Calculated properties

rhombohedral FK3O12S3Zr (R3, rhombohedral) by HSE06 => computed band gap 4.5 eV
CaTi4Sn3O12 (R-3) by HSE06 => computed band gap 2.8 eV
orthorhombic yttrium nickel sulfide (Y2NiS) (Cmcm, orthorhombic) by HSE06 => computed band gap 0.0 eV
cubic CoAsS (cobalt sulfarsenide) (P2_13, cubic) by HSE06 => computed band gap 1.8 eV [experiment: CoAsS (cobaltite, Pca21): band gap = 0.6 eV (298 K)]
tetragonal zirconium arsenide (Zr3As) (P4/nmm, tetragonal) by r2SCAN => computed band gap 0.0 eV
orthorhombic zinc gold fluoride (ZnAuF7) (Pmma, orthorhombic) by HSE06 => computed band gap 3.1 eV
monoclinic ScAlO3 (scandium aluminate) (C2/m, monoclinic) by HSE06 => computed band gap 6.1 eV
monoclinic Se5TeW3 (Cm, monoclinic) by G0W0 with spin-orbit coupling => computed band gap 1.3 eV
orthorhombic yttrium copper oxide (YCuO3) (Pbcm, orthorhombic), spin polarisation off by r2SCAN => computed band gap 1.3 eV
monoclinic potassium copper hafnium selenide (KCuHfSe3) (P2_1/m, monoclinic) by DD-r2SCANH with spin-orbit coupling => computed band gap 1.5 eV [experiment: band gap = 1.3 eV (powder, diffuse reflectance)]
cubic CsK2Sb (cesium potassium antimonide) (F-43m, cubic) by HSE06+D3 => computed band gap 1.3 eV [experiment: CsK2Sb (cubic, AlCu2Mn type, Fm-3m): band gap = 1.0 eV (p-type)]
orthorhombic Ti2O3 (titanium(III) oxide) (Cmcm, orthorhombic) by r2SCAN+U => computed band gap 0.2 eV [experiment: Ti2O3 (corundum): band gap = 0.1 eV (approximate, low-temperature semiconducting phase)]
monoclinic As3GeIr4 (Pm, monoclinic) by r2SCAN => computed band gap 0.0 eV
monoclinic As3CuSi3Sn (Cm, monoclinic) by HSE06 => computed band gap 0.0 eV
rhombohedral sodium scandium telluride (NaSc2Te4) (R-3m, rhombohedral) by r2SCAN+rVV10 => computed band gap 0.0 eV
cubic Gd2Hf2O7 (gadolinium hafnate) (Fd-3m, cubic) by HSE06 => computed band gap 5.0 eV
hexagonal BSe (boron monoselenide) (P6_3mc, hexagonal) by HSE06+D3 => computed band gap 2.5 eV
reidite (zirconium silicate) by DD-RSH-CAM with spin-orbit coupling => computed band gap 7.3 eV [experiment: ZrSiO4 (body-centred tetragonal, I41/amd): band gap = 6.5 eV (approximate experimental value)]
cubic iridium silicide (Ir16Si9) (Fm-3m, cubic) by PBEsol => computed band gap 0.0 eV
tetragonal lanthanum neodymium aluminum bromide (La2NdAlBr3) (P4/mmm, tetragonal) by r2SCAN+rVV10 (remark: 4f levels left out) => computed band gap 0.0 eV
tetragonal Ba2Cu3O6Y by r2SCAN => computed band gap 0.0 eV [experiment: optical gap = 1.7 eV (tetragonal, charge-transfer gap of semiconducting phase)]
monoclinic Ga2MgSe2Te2 (C2, monoclinic) by HSE06 => computed band gap 2.4 eV
monoclinic Cu2S3Si by DD-r2SCANH with spin-orbit coupling => computed band gap 2.5 eV [experiment: band gap = 2.56 eV (powder)]
PtSnSe (Pca21) by r2SCAN+rVV10 => computed band gap 0.5 eV
orthorhombic calcium yttrium oxide (CaY2O4) (Pnma, orthorhombic) by HSE06 => computed band gap 5.3 eV
hexagonal molybdenum nitride (Mo2N3) (P6_3/mmc, hexagonal) by r2SCAN+rVV10 => computed band gap 0.0 eV
triclinic titanium molybdenum gallium germanide (TiMoGa2Ge2) (P-1, triclinic) by r2SCAN => computed band gap 0.0 eV
rhombohedral gadolinium copper indium oxide (Gd12CuIn3O24) (R-3, rhombohedral) by HSE06 => computed band gap 2.8 eV
tetragonal copper magnesium titanium telluride (Cu2MgTiTe4) (P-42m, tetragonal) by r2SCAN+rVV10 => computed band gap 1.1 eV
Pr(SeH)Se (P63/m) by HSE06 (remark: 4f levels left out) => computed band gap 1.5 eV
NaZnSnPS (R3m) by HSE06 => computed band gap 1.9 eV
monoclinic MgWO4·H2O (P2_1/c, monoclinic) by HSE06 => computed band gap 6.4 eV